crystal	space group	system	functional	remark	result	observed
Hf2Ir2Co2InAl	P-4m2	-	SCAN	-	density of states within about 0.2 eV of the Fermi level 0.251 states/eV per atom; spin polarisation near the Fermi level 93.76 %; largest spin moment on one atom 1.323 μB	-
HfSnMgN (hafnium tin magnesium nitride)	Cmcm	-	rVV10	-	density of states within about 0.2 eV of the Fermi level 0.340 states/eV per atom	-
MgPbS2	Pmc21	-	DFT (PBEsol)	-	lowest optical phonon at the zone centre (negative if imaginary) 18.82 cm⁻¹; mean electronic relative permittivity 6.418; long-wavelength refractive index (mean over directions) 2.533	-
A15 niobium stannide	Pm$\bar{3}$n	-2% biaxial strain in the (110) plane	r2SCAN+SOC	doubtful: the cells may differ in a second way, such as a distortion that only some of them made, so their differences needn't come from the stated change	density of states within about 0.2 eV of the Fermi level 1.149 states/eV per atom	-
ordered ScIn$_{0.8}$Ga$_{0.2}$	P4/mmm	-	OFR2	-	density of states within about 0.2 eV of the Fermi level 0.877 states/eV per atom	-
C$_{9}$H$_{5}$N	P$\bar{1}$	at 1.5 GPa	r2SCAN+rVV10	-	hole mass (harmonic mean over directions) 3.141 m_e	-
Si2CN4	Aea2	-0.5% uniaxial strain along [010]	DD-RSH-CAM	-	calculated smallest direct gap 7.523 eV	-
Hf$_{2}$Ni$_{2}$Zn$_{3}$ intermetallic	C2/m	-	MACE-MPA-0 (machine-learned potential)	-	formation energy -0.38 eV per atom	-
CS$_{14}$	R$\bar{3}$m	at 1.5 GPa	MACE-MPA-0+D3(BJ) (machine-learned potential)	doubtful: it relaxed to a cell whose proportions differ from the given one's by over 8%; without LO-TO splitting	highest zone-center phonon frequency 1511 cm⁻¹	-
Nb2Co2GeSi	Pmc21	at 12 GPa	DFT (r2SCAN)	-	lattice constant a 3.618 Å; lattice constant b 6.954 Å; lattice constant c 6.161 Å; density 8.666 g/cm³; mean distance to the nearest neighbour 2.369 Å; shortest distance from Nb to its first shell of neighbours 2.586 Å	-
chrysene (C$_{18}$H$_{12}$)	-	at 2 GPa	PET-OMAD-S+D3(BJ) (machine-learned potential)	-	volume 8.0 Å³ per atom	C18H12 (C2/c) at ambient pressure: volume = 9.49 Å³/atom (125 K, diffraction)
Sc4P3S	Cmmm	+1.6% biaxial strain in the (100) plane	DFT (PBEsol)	-	density of states within about 0.2 eV of the Fermi level 0.220 states/eV per atom; energy relative to the unstrained cell 5.867 meV/atom; mean in-plane stress, positive in tension 3.293 GPa	-
NbTa$_{5}$Mo$_{6}$ intermetallic	Immm	on the lattice of NbW5Mo6	DFT (PBEsol)	-	density of states within about 0.4 eV of the Fermi level 0.648 states/eV per atom	-
Li$_{2}$RhGa intermetallic	F$\bar{4}$3m	-	DFT-LDA	without LO-TO splitting	highest zone-center phonon frequency 451 cm⁻¹	-
C$_{4}$MnNTe$_{5}$	C2/c	-	r2SCAN+D3(BJ)	doubtful	volume 23.5 Å³ per atom	-
K$_{4}$RuO$_{4}$ (potassium ruthenium oxide)	C2/m	-	DFT (PBEsol)	-	net magnetic moment 0.22 μB per atom	-